First-principles data

crystal; space group; system; functional; remark; result; lab value
β-Ti3Au; Pm-3n; -; RPBE; -; enthalpy of formation -0.35 eV atom⁻¹; -
rock-salt YN; -; -; r2SCAN; -; V/N 14.7 A^3/atom; volume 14.65 Å³/atom (diffraction)
α-MnAs; P63/mmc; -; vdW-DF-cx; -; "μ_spin(Mn) 2.49 μB; μ_spin(As) 0.09 μB"; ordered moment 2.7 μB (NiAs type, powder, for Mn, 293 K, magnetic form factor extrapolated to zero scattering vector, neutron diffraction), ordered moment 0.23 μB (NiAs type, for As, magnitude only, polarized neutron diffraction)
Ga2SnGeS6; Fdd2; on the r2SCAN+rVV10 structure; r²SCANh; -; calculated VBM–CBM gap 2.14 eV; -
rock-salt MnO; Fm-3m; -; BEEF-vdW; -; V/N 11.3 A^3/atom; volume 10.97 Å³/atom (diffraction)
Au; -; -; vdW-DF2; -; "rigidity modulus μ of the isotropic aggregate 5.23 GPa; isotropic modulus of elasticity E 15.4 GPa; polycrystalline Poisson's ratio ν 0.471; elastic constant C11 92.5 GPa; elastic constant C12 84.6 GPa; elastic constant C13 84.6 GPa"; shear modulus 27.5 GPa, Young's modulus 78 GPa (isotropic), Poisson's ratio 0.42 (fcc), C11 186 GPa (fcc), C12 157 GPa (fcc, single crystal, 298 K)
RuGa2; Fddd; on the r2SCAN structure; RPA; -; cohesion energy 4.48 eV atom⁻¹; -
Zr2Co; I4/mcm; -; vdW-DF-cx; -; enthalpy of formation -0.28 eV atom⁻¹; formation enthalpy -79.19 kJ/mol (298 K, direct synthesis calorimetry)
bismuth manganese telluride Bi2MnTe4; R-3m, #166; -; r²SCANh; -; "elastic constant C33 22.2 GPa; elastic constant C44 10.1 GPa; elastic constant C66 22.5 GPa"; -
Ti3O5(OH)2; C2/m; -; HSE06; -; V/N 11.7 A^3/atom; volume 11.31 Å³/atom (300 K, diffraction)
BN; F-43m; -; SCAN; -; TO phonon wavenumber at the Brillouin zone centre 1047 cm⁻¹; zone-centre TO phonon 1055 cm⁻¹ (cubic, polycrystal, Raman scattering)
C16 Zr2Ni; I4/mcm, #140; -; revPBE; -; "v_L 4.42 km/s; transverse acoustic velocity 1.60 km/s; Debye temperature θ_D 198 K"; longitudinal speed of sound 4.3 km/s (tetragonal CuAl2-type, 300 K, ultrasonic sound velocity), transverse speed of sound 1.801 km/s (tetragonal CuAl2-type, 300 K, ultrasonic sound velocity), Debye temperature 228 K (polycrystal, 295 K, from elastic constants, from measured room-temperature speeds of sound)
strontium hexaferrite (SrFe12O19); -; -; r2SCAN; -; enthalpy of formation -1.78 eV atom⁻¹; -
RbCu2VS4; Ama2; -; r²SCANh; -; "unit-cell parameter a 7.415 angstrom; unit cell dimension b 18.394 angstrom; c-axis length 5.399 angstrom"; a = 7.382, b = 18.187, c = 5.413 Å (293 K, diffraction, on the paper's own axes)
rock-salt VO; Fm-3m; on the r2SCAN+U structure; B3LYP; -; calculated E_g (direct) 3.68 eV; -
delta-CsPbI3; Pnma, #62; -; PBE; -; enthalpy of formation -1.05 eV atom⁻¹; formation enthalpy -538.9 kJ/mol (solution calorimetry in DMSO)
B1 LiH; -; -; rVV10; -; enthalpy of formation -0.49 eV atom⁻¹; formation enthalpy -21.61 kcal/mol, or -0.4686 eV/atom (rock-salt, 298 K)
CsGdZnTe3; Cmcm; -; B3LYP; -; "unit-cell parameter a 4.569 angstrom; unit cell dimension b 17.554 angstrom; c-axis length 12.080 angstrom"; a = 4.416, b = 16.715, c = 11.699 Å (153 K, X-ray diffraction, on the paper's own axes)
D8₈ Mn5Si3; -; -; SCAN; -; net spin moment 1.73 μ_B/atom; -
D8m V5Si3; -; -; SCAN; -; enthalpy of formation -0.59 eV atom⁻¹; formation enthalpy -395 kJ/mol, or -0.512 eV/atom
lithium nitride LiN3; C2/m, #12; -; AM05; -; "unit-cell parameter a 5.635 angstrom; unit cell dimension b 3.350 angstrom; c-axis length 4.957 angstrom; beta 107.10 degrees"; a = 5.627, b = 3.319, c = 4.979 Å (on the paper's own axes)
CdI2-type CoBr2; -; -; r2SCAN; -; calculated E_g (direct) 1.62 eV; CoBr2 (P-3m1): band gap 3.0 eV (film, 1 layer, scanning tunnelling spectroscopy)
intermetallic Mn3Sn; P63/mmc, #194; -; LAK; -; enthalpy of formation 0.00 eV atom⁻¹; -
intermetallic BaSn5; P6/mmm, #191; -; SCAN; -; V/N 29.9 A^3/atom; -
Li2ZnSnSe4; Pc; -; MS2; -; "unit-cell parameter a 6.722 angstrom; unit cell dimension b 7.062 angstrom; c-axis length 10.695 angstrom; beta 128.89 degrees"; a = 6.685, b = 7.03 Å (single crystal, 296 K, single-crystal X-ray diffraction, on the paper's own axes)
osmium oxide OsO4; C2/c, #15; -; vdW-DF3-opt2; -; enthalpy of formation -1.07 eV atom⁻¹; formation enthalpy -93.5 kcal/mol (yellow, 298 K)
K2EuSiSe5; P21/c; -; AM05; in its own antiferromagnetic order; net spin moment 0.00 μ_B/atom; -
HoPO4; I41/amd; -; rev-vdW-DF2; without LO-TO splitting; highest phonon wavenumber at q = 0 (without LO–TO splitting) 1028 cm⁻¹; highest zone-centre phonon 1057 cm⁻¹ (Raman)
zinc-blende BP; -; -; HSEsol; -; Debye temperature θ_D 1105 K; Debye temperature 985 K
BiTeCl; P63mc, #186; -; PBE; -; V/N 37.4 A^3/atom; -
tetragonal BaTiO3; P4mm; on the r2SCAN structure; DD-RSH-CAM with spin-orbit coupling; -; calculated E_g (direct) 4.69 eV; smallest direct gap 3.13 eV (tetragonal, single crystal, 298 K, from k^2 extrapolation, optical absorption edge)
double perovskite Ba2YbTaO6; -; -; HSEsol; -; V/N 14.4 A^3/atom; volume 14.77 Å³/atom (diffraction)